{"formula": "willemite-II trisilicon tetranitride", "sg": "No. 220", "xc": "DFT-LDA", "cell volume per atom [Å3/atom]": 9.4, "experiment": "Si3N4 (P63/m): volume = 10.39 Å³/atom (150 K, diffraction)"}
{"formula": "BC8 elemental silicon", "xc": "spline MEAM (force field)", "cell volume per atom [Å3/atom]": 17.2, "experiment": "volume = 18.26 Å³/atom (diffraction)"}
{"formula": "Ba2Ni5Ge4", "sg": "No. 12", "case": "biaxially strained by +1.6% in the (010) plane", "xc": "r2SCAN meta-GGA", "cell volume per atom [Å3/atom]": 19.6}
{"formula": "cassiterite (stannic oxide)", "case": "uniaxial strain ε = +0.75% along [001]", "xc": "rigid-ion Morse (force field)", "cell volume per atom [Å3/atom]": 12.0, "experiment": "unstrained SnO2 (P42/mnm): volume = 11.92 Å³/atom (diffraction)"}
{"formula": "VWC2", "sg": "Pmm2", "xc": "optB88-vdW", "cell volume per atom [Å3/atom]": 10.0}
{"formula": "HfZr2GeO8", "sg": "No. 25", "xc": "DFT (PBEsol)", "cell volume per atom [Å3/atom]": 10.8}
{"formula": "rock-salt sodium bromide", "xc": "PET-OMat-S (machine-learned potential)", "cell volume per atom [Å3/atom]": 27.5, "experiment": "volume = 26.64 Å³/atom (diffraction)"}
{"formula": "Hg2GaAlS4", "sg": "I-4", "xc": "DFT (PBE)", "cell volume per atom [Å3/atom]": 25.0}
{"formula": "silicon dioxide (SiO2)", "sg": "No. 15", "xc": "SevenNet-l3i5 (machine-learned potential)", "cell volume per atom [Å3/atom]": 15.8, "experiment": "volume = 17.22 Å³/atom (diffraction)"}
{"formula": "Ti8C5", "sg": "No. 166", "case": "uniaxial strain ε = +0.75% along [0001]", "xc": "PET-OMAD-S (machine-learned potential)", "cell volume per atom [Å3/atom]": 12.1}
{"formula": "PbSnSeTe", "sg": "P4/mmm", "xc": "DFT (PBEsol)", "cell volume per atom [Å3/atom]": 30.1}
{"formula": "Ag5CuIn2", "sg": "Pmm2", "xc": "DFT (PBE)", "cell volume per atom [Å3/atom]": 18.3}
{"formula": "In4GaAlN6", "sg": "No. 8", "xc": "DFT (PBEsol)", "cell volume per atom [Å3/atom]": 13.8}
{"formula": "MgZnO2", "sg": "P3m1", "case": "P3m1 order with 50% unlike pairs", "xc": "DFT (PBE)", "cell volume per atom [Å3/atom]": 12.3}
{"formula": "ordered TiSe0.75Te1.25", "sg": "No. 156", "xc": "rev-vdW-DF2", "cell volume per atom [Å3/atom]": 25.3}
{"formula": "Y3TiO6", "sg": "No. 189", "case": "biaxially strained by +2% in the (0001) plane", "xc": "DFT (PBEsol)", "cell volume per atom [Å3/atom]": 17.2}